Computed values

sodium lanthanum titanate (NaLaTi2O6) (I-42m, #121) (+1.2% biaxial strain in the (001) plane) was studied in MS2, where its energy difference ΔE with respect to the unstrained lattice equals 3.350 meV per atom and its average in-plane normal stress (+ tensile, − compressive) equals 3.991 GPa.
hematite (iron sesquioxide) (+3% biaxial strain in the (0001) plane) was studied in GGA-PBE, where its net spin moment equals 0.00 μB/atom. Experimentally, unstrained Fe2O3 (α (hematite), R-3c) has a saturation moment per atom of 0.002 μB (in a saturating field, along perpendicular to [111], weak ferromagnetic moment of canted antiferromagnet).
Within rev-vdW-DF2, hafnium ditelluride (HfTe2) (P-3m1, #164) is found to have a min. optical phonon freq. at Γ (imag. as negative) of 91.26 cm^-1.
Within GGA-PBE, Pb2SnTiO6 (Pmm2, #25) is found to have a theoretical lowest direct band-gap energy E_dir of 1.894 eV.
Within MACE-MPA-0 (machine-learned potential), NaLiBi2O6 (R3, #146) is found to have an atomic volume of 14.2 Å³/atom.
Within GGA-PBEsol, Ag3CuNi2Sn2 (P-4m2) is found to have an atomic volume of 15.4 Å³/atom.
Within GGA-PBEsol, BaSrTi2O6 (Fm-3m) is found to have a Poisson's ratio from the Hill-averaged bulk and shear moduli of 0.236, a polycrystalline longitudinal sound velocity of 7.727 km s⁻¹, a transverse sound velocity v_t of the polycrystalline aggregate of 4.542 km s⁻¹ and a Debye temperature derived from elastic moduli of 651.8 K.
Within PBE+D3, Cs2Sn2Cl3Br3 (Pmmm) is found to have an atomic volume of 37.1 Å³/atom.
Within RPBE, Na2Pd3Se4 (Fddd, #70) is found to have a m_e* of 0.58 m_e.
LaSc2RuO6 (R3, #146) was studied in MACE-MPA-0+D3(BJ) (machine-learned potential), where its bulk modulus B equals 131 GPa.
KLaSn2O6 (Amm2, #38) was studied in GGA-PBE, where its atomic volume equals 13.9 Å³/atom.
Within r²SCAN, MnVO4 (Cmmm, #65) is found to have an electronic density of states near the Fermi level (within about 0.2 eV) of 0.275 states/eV per atom, a spin polarisation in the vicinity of the Fermi level of 99.96 % and a maximum spin magnetic moment on a single atom of 3.090 μ_B.
CdAlGaS4 (P2, #3) was studied in GGA-PBEsol, where its theoretical lowest direct band-gap energy E_dir equals 2.278 eV.
wurtzite lithium bromide was studied in GGA-PBEsol, where its ε(0) equals 4.8. In the lab, LiBr (Fm-3m) shows a static permittivity of 13.23 (293 K).
GaAl3N4 (P-43m) was studied in revPBE (remark: without LO-TO splitting), where its ω_max(Γ) equals 684 cm^-1.
InGa3SeS3 (P3m1, #156) (-0.8% biaxial strain in the (0001) plane) was studied in PBE+D3(BJ), where its min. optical phonon freq. at Γ (imag. as negative) equals 20.16 cm^-1.
Mn3BiO8 (R-3m, #166) was studied in GGA-PBE, where its atomic volume equals 13.1 Å³/atom.
Within r²SCAN, Mo6SbS8 (R-3, #148) (+3% biaxial strain in the (0001) plane) is found to have an electronic density of states near the Fermi level (within about 0.4 eV) of 0.418 states/eV per atom, an energy difference ΔE with respect to the unstrained lattice of 12.62 meV per atom and an average in-plane normal stress (+ tensile, − compressive) of 3.381 GPa.
Ag2In3 (C2/m) was studied in SevenNet-0 (machine-learned potential), where its atomic volume equals 22.8 Å³/atom.
Within MACE-MPA-0 (machine-learned potential), HgBi3 (Pm-3m, #221) (remark: without LO-TO splitting) is found to have an ω_max(Γ) of 48 cm^-1.
Within GGA-PBEsol, Li2TaNbO6 (C2/m, #12) (-2.4% uniaxial strain along [100]) (remark: doubtful) is found to have a m_e* of 1.57 m_e.
Cd3HgSe4 (R-3m, #166) was studied in GGA-PBEsol, where its electronic density of states near the Fermi level (within about 0.2 eV) equals 0.392 states/eV per atom.
Within GGA-PBE, hexagonal close-packed vanadium is found to have an electronic density of states near the Fermi level (within about 0.2 eV) of 1.831 states/eV per atom.
scheelite SrWO4 (I41/a) (+1.2% uniaxial strain along [001]) was studied in PET-MAD-S 1.6 (machine-learned potential), where its energy difference ΔE with respect to the unstrained lattice equals 0.511 meV per atom and its uniaxial stress σ (positive in tension) equals 0.939 GPa.